ZnSiBi2 (I-42d) by r²SCAN -> density of states within about 0.2 eV of the Fermi level 0.024 states/eV per atom
SbSO (I4/mmm), -1% uniaxial strain along [110] by LDA -> density of states within about 0.2 eV of the Fermi level 0.102 states/eV per atom
ordered Hf1.5Zr0.5OS (P3m1) by HSE06 -> density of states within about 0.2 eV of the Fermi level 0.254 states/eV per atom
WC-type ZrS (P-6m2), +1% biaxial strain in the (10-10) plane by HSE06 -> volume 18 Å³/atom [expt.: unstrained ZrS (P4/nmm): volume = 19.88 Å³/atom (diffraction)]
VMgO3 (Cmcm), +1.6% biaxial strain in the (100) plane by PBEsol -> magnetic moment 0.2 μB/atom
Nb3SeTe8 (C2/m) by LDA -> density of states within about 0.4 eV of the Fermi level 0.688 states/eV per atom
NiPd4 (C2/m) by PBEsol -> volume 14 Å³/atom
InCu4Fe (F-43m) by PET-OMat-S (machine-learned potential) (remark: not the ground state) -> shear modulus (Hill average) 34.21 GPa, Young's modulus (Hill average) 93.04 GPa, elastic constant C11 144.0 GPa, elastic constant C12 94.04 GPa, elastic constant C44 42.20 GPa, Poisson's ratio (Hill average) 0.360